DFT results

Ni2In-type MnNiGa was studied in r2SCAN, where its enthalpy of formation equals -0.37 eV/atom.

Within diffusion Monte Carlo on cohesion (with LDA's fixed nodes), RbNaZrS$_3$ [C2/c] is found to have an E$_{coh}$ (DMC) of 4.43 eV/atom.

Within G0W0@r²SCAN, pseudowollastonite-type SrSiO$_3$ is found to have an offset of the lowest direct bandgap above the fundamental bandgap in one-shot GW before excitonic corrections of 0.06 eV.

ordered ScTe$_{0.75}$Se$_{0.25}$ [Cmmm] was studied in r2SCAN, where its mean atomic volume equals 24.3 Å3/atom.

ScAlTe$_3$ [Ama2] was studied in r²SCAN+rVV10 (remark: the crystal is unstable), where its negative of the reaction energy for O$_2$ uptake equals 9.84 eV per molecule.

Within r2SCAN, the (221) Sc$_4$H$_7$ surface [P$\bar{4}$3m] is found to have a γ$_{surf}$ of 1.22 J/m².

Within r²SCAN+rVV10, the (100) La$_2$SnSe surface [I4$_1$/amd] is found to have an electron work function of 3.49 eV.

Within r2SCAN, the (111) surface of TiVW2 [Fm-3m] is found to have an electron work function of 3.88 eV.

AlIr$_2$O$_6$ [P4$_2$/mnm] was studied in r2SCAN, where its total magnetic moment per atom equals 0.00 μB per atom.

Within r²SCAN+rVV10, Rh4Zn3As [Im-3m] is found to have an enthalpy of formation of -0.49 eV/atom.

Sr$_3$Rh$_2$O$_7$ [I4/mmm] was studied in r2SCAN (remark: the magnetic order is undecided), where its largest atom-resolved magnetic moment equals 0.58 Bohr magnetons, its magnetization equals 0.16 T, its absolute spin polarisation at the Fermi level equals 91 % and its energy of the lowest non-ferromagnetic order relative to the ferromagnetic state equals 0.0 meV per magnetic atom.

Within rev-vdW-DF2, BaCaPb [Pnma] is found to have a mean atomic volume of 38.1 Å3/atom.

Within AFQMC on the volume (with the RPA's size correction), chalcopyrite MgSnAs$_2$ [I$\bar{4}$2d] is found to have a bulk modulus from auxiliary-field quantum Monte Carlo of 56.1 GPa, an AFQMC equilibrium volume of 27.36 Å3/atom and a ΔV/V (AFQMC − DFT) of -1.0 %.

Within r²SCAN+U, Rb$_2$VOF$_5$ [Imm2] is found to have an enthalpy of formation of -2.93 eV/atom.

Within r2SCAN, DyNiSn [Pnma] is found to have an enthalpy of formation of -0.71 eV/atom.

AcSb [Fm-3m] was studied in r2SCAN, where its mean atomic volume equals 39.4 Å3/atom.

Within r2SCAN, Hf2CoCuGe2 [P3m1] is found to have a total magnetic moment per atom of 0.00 μB per atom.

Within r2SCAN, CaLuMn$_4$Si$_4$ [P4/mmm] is found to have a mean atomic volume of 16.7 Å3/atom.

CaSiP$_2$ [I$\bar{4}$2d] was studied in r2SCAN, where its mean atomic volume equals 21.6 Å3/atom.

Within PBEsol+DMFT at 600 K with a fixed double counting, paramagnetic, Mn$_4$Fe$_2$Ga$_3$ [P$\bar{3}$m1] is found to have a paramagnetic DMFT band gap of 0.0 eV, a maximum instantaneous local moment along a single axis (DMFT) of 3.28 Bohr magnetons and a maximum persistent local moment μ$_{loc}$ (one Cartesian component, paramagnetic DMFT) of 2.98 Bohr magnetons.

Within r2SCAN, the (110) CuAl2-type Ta$_2$Ni surface (spin polarisation off) is found to have a γ$_{surf}$ of 2.96 J/m².

Within r2SCAN, the (100) β-AgVO$_3$ surface [Cm] is found to have a γ$_{surf}$ of 0.38 J/m².

Within r2SCAN, Sc$_2$Co [I4/mcm] is found to have a shear modulus G of 12 GPa and an E of 35 GPa.

Within r2SCAN, AuSe [C2/m] is found to have an enthalpy of formation of -0.13 eV/atom. When it is measured, the formation enthalpy is -3.9 kJ/mol (β, 298 K).

Within r²SCAN+U, alpha-CoV$_2$O$_6$ is found to have a total magnetic moment per atom of 0.00 μB per atom. Experimentally, CoV2O6 (C2/m) has a saturation moment per atom of 0.5 μB (powder, in a saturating field, 2 K, SQUID-VSM).

Within HSE06, K$_2$B$_{12}$H$_{12}$ [Fm$\bar{3}$] is found to have a calculated E$_g$ of 6.82 eV.

Within derived from AFQMC on cohesion (with the RPA's size correction), BaSiTeO$_6$ [P312] is found to have a correlation part of the cohesive energy of 2.24 eV/atom.

the (40$\bar{1}$) AsTeBr surface [C2/m] was studied in r²SCAN+rVV10, where its γ$_{surf}$ equals 0.27 J/m².

Within r2SCAN, LiCo(PO$_4$)(OH) [P$\bar{1}$] is found to have a total magnetic moment per atom of 0.00 μB per atom.

Within HSE06, Magnéli phase V$_4$O$_7$ is found to have an enthalpy of formation of -2.68 eV/atom. Experiment gives it a formation enthalpy of -2692 kJ/mol (powder, 298.15 K, combustion calorimetry).

La$_5$O$_2$NS$_4$ [C2/m] was studied in HSE06, where its enthalpy of formation equals -2.69 eV/atom.

CuCd2AlTe4 [I-42m] was studied in derived from AFQMC on cohesion (with the RPA's size correction), where its correlation part of the cohesive energy equals 1.33 eV/atom.